DFT results

1. NaSi2P3 in Cc, no. 9: r2SCAN+rVV10 cell volume per atom 20.2 Å³ per atom
2. ordered In0.5Ga0.5Te in Pm, no. 6: HSE06+D3 cell volume per atom 31.2 Å³ per atom
3. Nd2VO4(PO4) in Pc: DFT-r2SCAN E_f -3.23 eV/atom
4. TlPbTeI in Cmc21, no. 36: DFT-HSE06 theoretical minimum direct band gap 1.72 eV
5. ZnSiB2O6 in P2, no. 3: DFT-r2SCAN theoretical density 3.45 g/cm3, formation energy ΔEcp relative to the most competing phases 129 meV/atom, atomisation energy per atom 5.98 eV/atom
6. intermetallic AcGa2 in P6/mmm, no. 191: r2SCAN+rVV10 magnetization M 0.00 μB per atom
7. magnesium gallium nitride (Mg3GaN3) in R3m, no. 160: DFT-r2SCAN E_f -0.80 eV/atom
8. Ca(SCN)2 in P-4m2: DFT-r2SCAN cell volume per atom 18.4 Å³ per atom; vs measured: Ca(SCN)2 (C2/c): volume 17.37 Å³/atom (diffraction)
9. lithium zinc germanide (Li7Zn5Ge3) in Fmm2, no. 42: DFT-r2SCAN theoretical density 4.44 g/cm3, formation energy ΔEcp relative to the most competing phases 40 meV/atom, atomisation energy per atom 2.31 eV/atom, DOS at the Fermi level 0.21 per eV per atom
10. yttrium magnesium ruthenium chloride (Y7Mg3Ru4Cl2) in P4mm, no. 99: r2SCAN+rVV10 theoretical density 5.37 g/cm3, formation energy ΔEcp relative to the most competing phases 46 meV/atom, atomisation energy per atom 4.72 eV/atom, DOS at the Fermi level 0.55 per eV per atom
11. NaPaO3 in Pnma: DFT-r2SCAN magnetization M 0.00 μB per atom
12. platinum thallium antimonide (Pt2TlSb) in P-6m2, no. 187: DFT-r2SCAN magnetization M 0.00 μB per atom
13. RuPb2H6 in Fm-3m: r2SCAN+rVV10 cell volume per atom 11.5 Å³ per atom
14. lithium manganese tungsten oxide (Li2MnWO6) in R3, no. 146: r2SCAN+U theoretical density 6.13 g/cm3, formation energy ΔEcp relative to the most competing phases 46 meV/atom
15. Zr4NCl6 in P-3m1: r2SCAN+rVV10 theoretical density 4.50 g/cm3, formation energy ΔEcp relative to the most competing phases 1 meV/atom, atomisation energy per atom 5.36 eV/atom, DOS at the Fermi level 0.09 per eV per atom
16. lithium calcium nitride (LiCaN) in Pnma, no. 62: optB86b-vdW E_f -0.80 eV/atom; vs measured: formation enthalpy -0.749 eV/atom (powder, high-temperature oxide melt drop solution calorimetry)